Calculations on the (100) facet of α-cristobalite-like CO₂ (slab thickness = 4.0 Å) with HSE06@PBE yield an EA of 2.46 eV.
Calculations on the (100) facet of ordered Zr₀.₆Ti₀.₄N in C2/m, #12 (slab thickness = 3.5 Å) with SevenNet-0 (machine-learned potential) yield a surface energy of 1.73 J m⁻².
With PBEsol, we obtain for a (110) thin film of CoSi₂ (roughly 10 Å in thickness, outermost Co sites occupied by W) a DOS within ~0.2 eV of E_F of 0.495 states/eV per atom.
With PBE, we obtain for the (110) surface of Ru3Ni in Pmmm (8.6 Å film) a DOS within ~0.2 eV of E_F of 1.293 states/eV per atom.
Calculations on a (001) thin film of MnSe₂ (slab thickness of about 9 Å) with PBEsol (remark: not the ground state) yield a workfunction of 4.76 eV.
Calculations on the (100) facet of BaTa₂O₆ in Pbam, #55 (slab thickness = 9.1 Å) with LDA (remark: doubtful: it includes the strain energy of another functional's geometry) yield a surface energy of 0.99 J m⁻².
With PBE, we obtain for Bi substituting for Pb (site 1 of 3) in Pb3GeSi3C5 in P3m1 (1 in 9) a substitutional energy of 0.73 eV.
Calculations on the (010) facet of BiSb₃S₂Te₄ in Cm, #8 (slab thickness = 4.2 Å) with PET-OMAD-S (machine-learned potential) yield a surface energy of 0.22 J m⁻².
With r2SCAN, we obtain for Si-site Sb (SbSi) (site 2 of 5) in SnSi₅C₆ in P3m1, #156 (site fraction 1/20) a calculated maximum gap around the Fermi energy of 1.054 eV and a calculated E_gap (HOMO-LUMO) of 0.000 eV.
Calculations on WZrSb₂Cl₂ in P6̄m2, #187 with AM05 yield a DOS within ~0.4 eV of E_F of 0.444 states/eV per atom.
With PET-OMat-S (machine-learned potential), we obtain for CsRbPtCl₆ in F4̄3m, #216 an E_f of -1.45 eV per atom.
With PBEsol, we obtain for Re₃MoO₁₂ in P4/mmm, #123 a DOS within ~0.4 eV of E_F of 0.202 states/eV per atom.
With PBE, we obtain for the (010) facet of TiNbSi₄ in Amm2, #38 (slab thickness = 5.3 Å) a workfunction of 4.71 eV.
Calculations on ordered InP₀.₅Sb₀.₅ in R3m, #160 with LDA yield a DOS within ~0.4 eV of E_F of 0.091 states/eV per atom.
Calculations on a sheet of AgP2BiSe6 in R-3 (2 layers) with PBE+D3(BJ) yield an average nearest-neighbor distance ⟨d_NN⟩ of 2.338 angstrom, a thickness between the outermost atoms of 10.15 angstrom and an avg. interlayer spacing of 6.585 angstrom.
With PBE, we obtain for Cs₂PbCdBr₅Cl in P4/mmm, #123 a directionally averaged hole effective mass (harmonic mean) of 0.343 m_0.
With PBEsol, we obtain for a neutral missing O atom (VO) in ZrO₂ in P4₂/nmc, #137 (O-rich environment, 24 atoms per supercell) an energy of formation of 5.96 eV.
With PBE, we obtain for the (112̄0) facet of AgBiAsI in R3m, #160 (slab thickness = 12.5 Å) (remark: doubtful: the cells may differ in a second way, such as a distortion that only some of them made, so their differences needn't come from the stated change) a surface energy of 0.05 J m⁻².
With PBEsol, we obtain for a neutral missing Fe atom (VFe) in NaFeO₂ in P4₁2₁2, #92 (relative to the pure elements, supercell of 32 atoms) an energy of formation of 4.42 eV.
With PBE, we obtain for Nb-site Ti (TiNb) in TaNb₂N₃ in P6̄m2, #187 (site fraction 1/8) (remark: doubtful: the average over energy may be far from the value at the Fermi level itself, and can even change the other way) a DOS within ~0.4 eV of E_F of 0.208 states/eV per atom.
With revPBE, we obtain for the (101) surface of KFe2As2 in I4/mmm (7.1 Å film) a DOS within ~0.2 eV of E_F of 0.644 states/eV per atom, a spin polarisation of the electronic states near the Fermi level of -46.23 % and a largest local magnetic moment (spin contribution) of 2.243 Bohr magnetons.
With PBE, we obtain for Ta-site W (WTa) in alpha-Ta₂C (site fraction 1/18) (remark: doubtful: it includes the strain energy of another functional's geometry) a substitutional energy of 0.81 eV.
Calculations on tetradymite-type Sb₂SeTe₂ with HSE06 (remark: doubtful: the step to a band edge, which was taken from another method's bands, may not hold here) yield a calculated band-gap energy of 0.00 eV. In experiments on it, the band gap is 0.34 eV (296 K, optical transmission).
Calculations on a neutral Be vacancy (site 1 of 3) in Be3Cu in C2/m (24-atom cell, Cu-rich) with PET-OMat-S (machine-learned potential) yield an energy of formation of 0.71 eV.
With PET-OMat-S+D3(BJ) (machine-learned potential), we obtain for Al-site Be (BeAl) (site 3 of 3) in ordered Ga₀.₅Al₀.₅As in P3m1, #156 (site fraction 1/12) a substitutional energy of 0.74 eV.
Calculations on the (001) facet of pyrite-type CdS₂ (slab thickness = 9.4 Å) with HSE06@PBE yield a calculated band-gap energy of 2.03 eV.
With LDA, we obtain for the (112̄0) facet of MnNiAl in P6₃/mmc, #194 (slab thickness = 4.1 Å) (remark: doubtful: it includes the strain energy of another functional's geometry) a surface energy of 2.43 J m⁻².
Calculations on a neutral missing O atom (Va_O) (site 2 of 3) in CaV₂O₆ in C2/m, #12 (relative to the pure elements, supercell of 27 atoms) with PBEsol yield an energy of formation of 4.83 eV.
Calculations on the (101̄0) facet of wurtzite GaSb (slab thickness = 11.4 Å) with r2SCAN yield a calculated band-gap energy of 0.64 eV. Experiment gives GaSb (P63mc) a band gap of 0.84 eV (nanostructure, monochromated valence EELS onset).
Calculations on the (100) surface of TiWO5 in Pmn21 (5.7 Å film) with r2SCAN yield an EA of 5.25 eV.
With PET-OMat-S+D3(BJ) (machine-learned potential), we obtain for a neutral Mo antisite on the W site (MoW) in ordered W₀.₅Mo₀.₅S₀.₅Se₁.₅ in P3m1, #156 (relative to the pure elements, supercell of 24 atoms) an energy of formation of -0.37 eV.
Calculations on the (112̄0) facet of ordered PbS₀.₅Se₀.₅ in R3̄m, #166 (slab thickness = 4.3 Å) with PBE yield a valence band maximum below the vacuum level of 4.82 eV.